Calculated properties

Formula & Symmetry & System & expt. & Theory & Calculated band gap [eV] \\
\hline
NaAgSc2TeSe3 & #47 & - & - & DFT-PBEsol & 0.00 \\
Ca3AsBr3 & #221 & - & - & WC & 1.58 \\
RbKAl2F8 & #65 & - & - & DFT-HSE06 & 9.44 \\
LiSn & P2/m & - & band gap = 0 eV (metallic, no gap) & DFT (LDA) & 0.00 \\
BeZn2S2Se(010) slab & #44 & 22.2 Å thick & - & DFT-PBE & 2.64 \\
Hf2Sn2Se4Te3S & - & sheet & - & DFT-HSE06 & 0.00 \\
rutile HfO2 & P42/mnm & (001) surface, 9.6 Å film & bulk HfO2 (monoclinic, P21/c): band gap = 5.7 eV & DFT-HSE06 & 5.42 \\
HfTiB2 & Pmn21 & (100) surface, 7.8 Å film & - & DFT-PBE & 0.00 \\
lanthanum copper oxyselenide (LaCuOSe) & #129 & - & band gap = 2.8 eV (ZrCuSiAs type) & rVV10 & 1.46 \\
HfAl(11-20) slab & #187 & 9.2 Å thick & - & DFT-PBEsol & 0.00 \\
CuZnCdScS4 & #82 & - & - & SCAN & 1.97 \\
cubic boron arsenide & - & - & band gap = 1.83 eV (zincblende, single crystal, UV-Vis transmission) & DFT-PBE & 1.18 \\